{"compound": "Zr3TaC2N2", "space_group": "R-3m", "system": "+3% biaxial strain in the (0001) plane", "method": "r²SCAN+D3(BJ)-ATM", "average DOS within approximately ±0.2 eV of the Fermi level [states/eV per atom]": 0.298, "strain energy per atom [meV/atom]": 34.13, "average in-plane stress (σxx + σyy)/2 (tensile > 0) [GPa]": 14.76}
{"compound": "Sc₃As₂S", "space_group": "Immm, no. 71", "system": "-1% isotropic strain within the (100) plane", "method": "r2SCAN", "remark": "doubtful: the average over energy may be far from the value at the Fermi level itself, and can even change the other way", "average DOS within approximately ±0.2 eV of the Fermi level [states/eV per atom]": 0.289}
{"compound": "AgYGaSn", "space_group": "Pmmm", "method": "r2SCAN", "average DOS within approximately ±0.2 eV of the Fermi level [states/eV per atom]": 0.336, "average electron speed at the Fermi level [10⁵ m/s]": 8.348, "direction-averaged Drude plasma frequency [eV]": 5.770, "direction-averaged ρλ [10⁻¹⁶ Ω m²]": 14.12}
{"compound": "Hg₇S₂Se₂Te₃", "space_group": "R3m, no. 160", "method": "PET-OMat-S (machine-learned potential)", "frequency of the lowest Γ-point optical mode (negative values denote imaginary frequencies) [cm⁻¹]": 12.86}
{"compound": "AlCa₂Si", "space_group": "Amm2, no. 38", "system": "constrained to the Ca₂GaSi lattice", "method": "r²SCAN-L", "average DOS within approximately ±0.2 eV of the Fermi level [states/eV per atom]": 0.320, "average electron speed at the Fermi level [10⁵ m/s]": 4.134}
{"compound": "hexagonal K₃Sb", "method": "GW (G0W0@PBE)", "calculated Eg [eV]": 0.8, "experimental value": "band gap = 1.1 eV (hexagonal, Na3As type, n-type)"}
{"compound": "CuPdAsSe", "space_group": "P4/nmm, no. 129", "method": "OFR2", "calculated Eg [eV]": 0.0}
{"compound": "HgNa₂Br₂I₂", "space_group": "P1, no. 1", "method": "HSE06", "frequency of the lowest Γ-point optical mode (negative values denote imaginary frequencies) [cm⁻¹]": 26.87}
{"compound": "Ga₄InN₅", "space_group": "R3m, no. 160", "method": "GFN1-xTB (tight binding)", "single-crystal elastic constant C44 [GPa]": 42.59, "Poisson's ratio (Hill)": 0.283, "empirically estimated Vickers hardness [GPa]": 7.206, "polycrystalline longitudinal sound velocity [km/s]": 5.289, "S-wave velocity of the polycrystalline material [km/s]": 2.910, "elastic Debye temperature θD [K]": 403.9}
{"compound": "FeB", "space_group": "P6̄m2, no. 187", "system": "+1.5% isotropic strain within the (112̄0) plane", "method": "PET-OMAD-S (machine-learned potential)", "atomic volume [Å³/atom]": 8, "experimental value": "unstrained FeB (Pnma): volume = 8.23 Å³/atom (300 K, diffraction)"}
{"compound": "Ta2Nb7", "space_group": "C2/m", "system": "+2% biaxial strain in the (100) plane", "method": "PET-MAD-S 1.6 (machine-learned potential)", "atomic volume [Å³/atom]": 18}
{"compound": "CaP₂N₄", "space_group": "Cc, no. 9", "method": "r2SCAN", "electron effective mass [m₀]": 0.92}
{"compound": "VZrTi₂Ge₂", "space_group": "P4̄m2, no. 115", "system": "-1.5% isotropic strain within the (001) plane", "method": "HSEsol", "calculated Eg [eV]": 0.0}
{"compound": "cubic diamond (C)", "system": "applied [001]–[110] shear of +2.25%", "method": "r²SCAN+D3(BJ)-ATM", "strain energy per atom [meV/atom]": 5.260, "tangential stress [GPa]": 13.33}
{"compound": "GeAs₂Te₄", "space_group": "R3̄m, no. 166", "system": "+1.2% isotropic strain within the (0001) plane", "method": "LDA", "strain energy per atom [meV/atom]": 2.213, "average in-plane stress (σxx + σyy)/2 (tensile > 0) [GPa]": 1.096}
{"compound": "SrTaN2", "space_group": "R-3m", "system": "on the lattice of CaTaN2", "method": "HSEsol+SOC", "average DOS within approximately ±0.2 eV of the Fermi level [states/eV per atom]": 0.260, "average electron speed at the Fermi level [10⁵ m/s]": 7.101}
{"compound": "In₇P₂As₂Sb₃", "space_group": "I4̄m2, no. 119", "method": "r2SCAN", "remark": "doubtful", "κ_lat ⊥ c at 300 K [W/mK]": 11.61}
{"compound": "GeSi₅C₂", "space_group": "Pmm2, no. 25", "system": "under uniaxial strain of +3.6% in the [100] direction, other dimensions fixed", "method": "HISS", "remark": "without LO-TO splitting", "highest phonon wavenumber at q = 0 (without LO–TO splitting) [cm⁻¹]": 700}
{"compound": "TiSi₂C₃", "space_group": "P3m1, no. 156", "system": "10 GPa", "method": "TM", "calculated Eg (direct) [eV]": 1.240}
{"compound": "C₂F₆O₃", "space_group": "P1̄, no. 2", "system": "1.5 GPa", "method": "rVV10", "remark": "without LO-TO splitting", "highest phonon wavenumber at q = 0 (without LO–TO splitting) [cm⁻¹]": 1197}
{"compound": "MoSi₃C₄", "space_group": "P3m1, no. 156", "method": "r2SCAN", "a [Å]": 3.094, "unit cell dimension c [Å]": 10.59, "density [g/cc]": 4.319, "avg. NN distance rNN [Å]": 1.903}
{"compound": "Zn₅HgTe₆", "space_group": "P3m1, no. 156", "method": "PET-MAD-S 1.6+D3(BJ) (machine-learned potential)", "frequency of the lowest Γ-point optical mode (negative values denote imaginary frequencies) [cm⁻¹]": 20.01, "average κL at 300 K [W/mK]": 3.342, "κ_lat ⊥ c at 300 K [W/mK]": 4.111, "lattice thermal conductivity in the c direction at 300 K [W/mK]": 1.804, "Tr(κL)/3 at 300 K with zero isotopic mass variance [W/mK]": 3.442}
{"compound": "RbAgZnO2", "space_group": "I4mm", "system": "on the lattice of RbKZnO2", "method": "HSE06", "calculated Eg (direct) [eV]": 1.665}
{"compound": "RhV₅Si₂", "space_group": "P4̄m2, no. 115", "system": "constrained to the V₅RhGa₂ lattice", "method": "r²SCAN+SOC", "average DOS within approximately ±0.2 eV of the Fermi level [states/eV per atom]": 0.701}
{"compound": "PtNiCuAl3", "space_group": "P3m1", "method": "MACE-MPA-0 (machine-learned potential)", "G_Hill [GPa]": 34.14, "Young's modulus (Voigt–Reuss–Hill average) [GPa]": 95.59, "single-crystal elastic constant C11 [GPa]": 242.3, "single-crystal elastic constant C12 [GPa]": 128.7, "single-crystal elastic constant C13 [GPa]": 103.7, "single-crystal elastic constant C33 [GPa]": 276.0}
{"compound": "SnAg₃F₇", "space_group": "Cm, no. 8", "system": "2 GPa", "method": "PBEsol", "frequency of the lowest Γ-point optical mode (negative values denote imaginary frequencies) [cm⁻¹]": 38.92}
{"compound": "CsCdSbCl6", "space_group": "P312", "method": "PBEsol", "G_Hill [GPa]": 4.57, "Young's modulus (Voigt–Reuss–Hill average) [GPa]": 12.37, "single-crystal elastic constant C11 [GPa]": 25.15, "single-crystal elastic constant C12 [GPa]": 15.77, "single-crystal elastic constant C13 [GPa]": 10.39}
{"compound": "Fe₂CaSi₂", "space_group": "I4/mmm, no. 139", "system": "under uniaxial strain of -2% in the [100] direction", "method": "PET-OMat-S (machine-learned potential)", "frequency of the lowest Γ-point optical mode (negative values denote imaginary frequencies) [cm⁻¹]": 186.6}
{"compound": "ZnPtMg", "space_group": "Pm, no. 6", "method": "r2SCAN", "average DOS within approximately ±0.2 eV of the Fermi level [states/eV per atom]": 0.287}
{"compound": "V₄MoHf", "space_group": "F4̄3m, no. 216", "method": "r2SCAN", "average DOS within approximately ±0.2 eV of the Fermi level [states/eV per atom]": 1.593}
{"compound": "AlIn₃PAs₃", "space_group": "R3m, no. 160", "method": "HSE06", "a [Å]": 4.205, "unit cell dimension c [Å]": 41.26, "density [g/cc]": 4.945, "avg. NN distance rNN [Å]": 2.541, "shortest In–neighbor distance in the first coordination shell [Å]": 2.552, "maximum first-shell bond length around indium [Å]": 2.650}
{"compound": "Cu₄Ti₃", "space_group": "I4/mmm, no. 139", "system": "-1% isotropic strain within the (001) plane", "method": "r2SCAN", "average DOS within approximately ±0.2 eV of the Fermi level [states/eV per atom]": 0.404, "electron spin polarization in an energy window around EF [%]": -3.87, "largest local magnetic moment (spin contribution) [Bohr magnetons]": 0.403, "strain energy per atom [meV/atom]": 1.861, "average in-plane stress (σxx + σyy)/2 (tensile > 0) [GPa]": -2.101, "experimental value": "unstrained Cu4Ti3 (I4/mmm): ordered moment = 0.17 μB (single crystal, for Ti, 5 K, single-crystal neutron diffraction)"}